Mg5S2Te4Zn (space group Cm, #8) by GW (G0W0@r2SCAN) => calculated energy gap 3.14 eV
IrSn (space group Cmcm, #63) by HISS => calculated energy gap 0.00 eV
AlCo3Y2 (space group R-3m, #166) by hybrid DFT (HSE06) => calculated energy gap 0.00 eV
alpha-F3Fe by HISS (remark: not the ground state) => calculated energy gap 4.97 eV
cubic InN, (001)-plane biaxial strain: +2.4% by DFT-LDA => calculated energy gap 0.00 eV [experiment: unstrained InN (zincblende, F-43m): band gap 0.61 eV (direct)]
B3 AlP, (111)-plane biaxial strain: -1.6% by hybrid DFT (HSE06) => calculated energy gap 2.20 eV [experiment: unstrained AlP (zincblende, F-43m): band gap 2.52 eV (300 K, indirect)]
MgTe (space group P42/mnm), at 1 GPa by GW (G0W0@r2SCAN) => calculated energy gap 4.15 eV [experiment: MgTe (phase not stated) at ambient pressure: band gap 3.49 eV]
ordered RbSbS0.5Se1.5 (space group P1, #1) by DD-PBE0 => calculated energy gap 2.58 eV
Si (space group P2_1/m, #11) by DFT-LDA => calculated energy gap 0.19 eV [experiment: Si (cubic, Fd-3m): band gap 1.11 eV]
scheelite-type AsO4Y by hybrid DFT (HSE06) => calculated energy gap 6.22 eV
AsNaO4Zn (space group I-4, #82), under uniaxial strain of -1% in the [100] direction by DFT (r2SCAN) => calculated energy gap 3.68 eV
O4S4SiSn6 (space group F-43m, #216) by hybrid DFT (HSE06) => calculated energy gap 0.61 eV
Sb2S2Se (space group R-3m), at 1 GPa by mBJ => calculated energy gap 0.87 eV [experiment: Sb2S2Se (alloy, Pnma): band gap 1.42 eV (film, optical transmission)]
MnPbSc (space group P6_3/mmc, #194) by hybrid DFT (HSE06) => calculated energy gap 0.00 eV
ordered Sn0.25Si0.75 (space group P-6m2, #187), under uniaxial strain of +0.5% in the [0001] direction by mBEEF (remark: doubtful: so small a gap may close between the k-points) => calculated energy gap 0.05 eV
As4CaPd2 (space group I4/mmm, #139) by hybrid DFT (HSE06) => calculated energy gap 0.00 eV
TiRhPtIn (space group I-4m2) by hybrid DFT (HSE06) => calculated energy gap 0.00 eV
ordered AlP0.5As0.25Sb0.25 (space group R3m, #160), at 2 GPa by DFT (PBEsol) (remark: doubtful: the gap is so narrow that the bands may be crossed or inverted) => calculated energy gap 0.03 eV
CdHgZn2S4 (space group Cm), +1.5% uniaxial strain along [010], other dimensions held by hybrid DFT (HSE06) => calculated energy gap 2.02 eV
BrSbSr2 (space group R-3m, #166) by hybrid DFT (HSE06) => calculated energy gap 1.59 eV
As2F2HfO6 (space group P-3m1, #164) by RS-DDH => calculated energy gap 7.76 eV
Cd2S5SeZn4 (space group P1, #1), under uniaxial strain of +3% in the [001] direction by HLE16 => calculated energy gap 2.87 eV
MnRhSnTi (space group F-43m, #216) by hybrid DFT (HSE06) => calculated energy gap 0.77 eV
Al2B6N5P3 (space group P3m1, #156), (0001)-plane biaxial strain: -1.5% by hybrid DFT (HSE06) => calculated energy gap 0.63 eV
LiMgPPt (space group F-43m, #216) by hybrid DFT (HSE06) => calculated energy gap 0.00 eV
Pt2NiAl3 (space group R3m) by BLYP => calculated energy gap 0.00 eV
Al2IrRu3Ti2 (space group P4/mmm, #123) by hybrid DFT (HSE06) => calculated energy gap 0.00 eV
AuPd4 (space group I4/mmm) by HSEsol => calculated energy gap 0.00 eV
AuCo4Sc (space group F-43m, #216) by PBEsol+DMFT => calculated energy gap 0.00 eV
Al2GaN3 (space group I-4m2, #119), -4.5% [001] uniaxial strain, lateral dimensions fixed by hybrid DFT (HSE06) => calculated energy gap 4.54 eV [experiment: Al2GaN3 (alloy, P63mc): band gap 4.87 eV (film, optical transmittance and reflectance)]
In2N4SnZn (space group I-42m, #121) by mBJ => calculated energy gap 0.87 eV
hcp Ba by hybrid DFT (HSE06) => calculated energy gap 0.00 eV [experiment: Ba (phase not stated): band gap 0 eV (metallic, no gap)]